formula	space group	system	theory	remark	result	lab value
AgAl3Cu	P3m1	-	EAM (force field)	-	mean atomic volume 17.2 A^3/atom	-
GeMgSSe	R3m	-	PBE	doubtful	average electron effective mass 0.28 m0	-
Cu11Ni	P-6m2	-	PBE	-	mean atomic volume 11.9 A^3/atom	-
zinc-blende ZnS	F-43m	+1.5% biaxial strain in the (001) plane	BLYP	-	mean atomic volume 21.6 A^3/atom	unstrained ZnS (F-43m): volume 20.51 Å³/atom (diffraction)
Sn5S3Se7	Cm	+0.8% biaxial strain in the (010) plane	PBE+D3(BJ)	-	E(ε) − E(0) 0.691 meV per atom; mean in-plane normal stress in the tension-positive convention 0.588 GPa	-
Ba2O6SnTi	P4/mmm	-	PBEsol+U	doubtful	direction-averaged hole mass m_h (harmonic mean) 1.348 m0	-
FeO6Pb2Ta	P4/mmm	-2% biaxial strain in the (100) plane	PBE	-	mean atomic volume 12.8 A^3/atom	-
GeSi	P3m1	+2% biaxial strain in the (10-10) plane	PET-MAD-S 1.6 (machine-learned potential)	without LO-TO splitting	highest phonon wavenumber at q = 0 (without LO–TO splitting) 474 cm-1	Si0.5Ge0.5 (diamond-type random alloy, Fd-3m): highest zone-centre phonon 490 cm⁻¹ (film, 300 K, Raman scattering)